When SrCa2Ga4O9 (R32) is calculated with GW (G0W0 from PBE), the calculated direct band gap is 4.174 eV.
We ran GW (G0W0 from r2SCAN) on Cd3Pb5O8 (Cm) (on the lattice of Sr3Pb5O8) and found that its calculated direct band gap is 2.504 eV.
We ran PBE0 on Pb2Ti4O9F2 (C2/m) (-2% biaxial strain in the (010) plane) and found that its calculated direct band gap is 4.751 eV.
When CsSbF4 (C2) (in the CsAsF4 lattice) is calculated with SCAN, the calculated direct band gap is 4.729 eV.
We ran GW (G0W0 from r2SCAN) on BeCd6S7 (R3) and found that its calculated direct band gap is 2.552 eV.
We ran DFT (LDA) on quartz (SiO2) (P3221) ([11-20], [0001] shear strain component = +2.4%) and found that its calculated direct band gap is 6.022 eV. As measured, unstrained SiO2 (P42/mnm) has an optical gap of 8.75 eV (single crystal, 290 K, optical absorption threshold).
We ran hybrid DFT (HSE06) on Ag6GeSO8 (I41/amd) and found that its calculated direct band gap is 0.794 eV.
When C10H8Br2Cl2P2Pt (P-1) is calculated with HSE06+D3(BJ), the calculated direct band gap is 2.877 eV.